BiCl₆CsCu₂ (R-3, #148) (-3% uniaxial strain along [0001], other dimensions held) was studied in RS-DDH, where its calculated minimum direct band gap equals 4.654 eV.
Within B3PW91, CdZnHg2STe3 (Amm2) (-2.4% biaxial strain in the (001) plane) is found to have a calculated minimum direct band gap of 0.973 eV.
GeLiO₅Ta (C2/c, #15) was studied in DSH+SOC, where its calculated minimum direct band gap equals 6.696 eV.
Y2AlInBr8 (P-1) (on the lattice of Y2AlInI8) was studied in DFT-HSE06, where its calculated minimum direct band gap equals 3.086 eV.
Al₂Se₃ (Cc, #9) (+2% biaxial strain in the (001) plane) was studied in DFT-r2SCAN, where its calculated minimum direct band gap equals 2.509 eV. When unstrained Al2Se3 (Cc) is measured, the band gap is 3.1 eV.
Within QSGW, InAlP2 (P-4m2) (+3% biaxial strain in the (100) plane) is found to have a calculated minimum direct band gap of 2.052 eV. Experiment gives Al0.5In0.5P (alloy, F-43m) a smallest direct gap of 2.61 eV (film, 6e+17 carriers per cm³, p-type cladding layer in laser structure, photoreflectance).
half-Heusler BiFeNb was studied in DFT-HSE06, where its calculated minimum direct band gap equals 2.341 eV.
Within DFT-HSE06, ordered K₀.₅Na₁.₅O (P-4m2, #115) is found to have a calculated minimum direct band gap of 3.435 eV and a harmonic mean of the directional hole effective masses of 4.255 m_0.